Calculated properties

revPBE+D3 gives Ba3Dy2P4S16 (Pbcn) a lattice constant a of 18.840 Å, a lattice constant b of 10.131 Å and a lattice constant c of 12.461 Å. Experiment gives Ba3Dy2P4S16 (Pbcn) a = 19.112, b = 10.265, c = 12.602 Å (293 K, diffraction, on the paper's own axes).
r2SCAN+D3 predicts that Ba2GaSe4 (P21/c) has a lattice constant a of 13.226 Å, a lattice constant b of 6.439 Å, a lattice constant c of 20.654 Å and a cell angle β of 104.39 degrees. In the lab, it shows a = 13.239, b = 6.431, c = 20.643 Å (single crystal, single-crystal X-ray diffraction, on the paper's own axes).
DFT (PBE) gives K2Mn(SO4)2·2H2O (P-1) a lattice constant a of 6.661 Å, a lattice constant b of 7.570 Å, a lattice constant c of 10.847 Å, a cell angle α of 72.61 degrees, a cell angle β of 73.76 degrees and a cell angle γ of 69.03 degrees.
hybrid DFT (HSE06) gives erlichmanite (OsS2) a lattice constant a of 5.601 Å. In the lab, it shows a = 5.62 Å (erlichmanite, approximate value).